RuIrPbO6 (No. 149), external pressure of 8 GPa
functional: DFT (LDA)
density of states within about 0.2 eV of the Fermi energy: 0.717 states/eV per atom
largest atomic spin magnetic moment: 0.006 μB

CaRhNiSn2 (No. 119)
functional: DFT-PBEsol
density of states within about 0.2 eV of the Fermi energy: 0.695 states/eV per atom
polycrystalline shear modulus in the Voigt-Reuss-Hill approximation: 16.70 GPa
Hill-averaged Young's modulus: 46.86 GPa
elastic stiffness constant C11: 93.66 GPa
elastic stiffness constant C12: 59.10 GPa
elastic stiffness constant C13: 84.82 GPa

SnGe7Si4 (No. 1)
functional: DFT-HSE06
remark: doubtful: it includes the strain energy of another functional's geometry
formation energy from the elements: 0.04 eV/atom

PtSi2 (Fm-3m), on the lattice of NiSi2
functional: revTPSS
density of states within about 0.2 eV of the Fermi energy: 0.284 states/eV per atom
mean magnitude of the group velocity on the Fermi surface: 5.604 10⁵ m/s

P (R-3m)
functional: DFT (LDA)
calculated bandgap: 2.80 eV
expt.: P (orthorhombic layered black phosphorus, Cmce): band gap = 0.3 eV (electrical measurements)

In2NSb (No. 160)
functional: HSE03
calculated bandgap: 0.00 eV

PbN3Cl (P21/m), +2.4% uniaxial strain along [001], other dimensions held
functional: DFT-PBEsol
remark: without LO-TO splitting
highest optical phonon frequency at Γ: 2079 cm^-1

Ca3Se2Te (No. 164), external pressure of 2 GPa
functional: DFT-r2SCAN
remark: without LO-TO splitting
highest optical phonon frequency at Γ: 257 cm^-1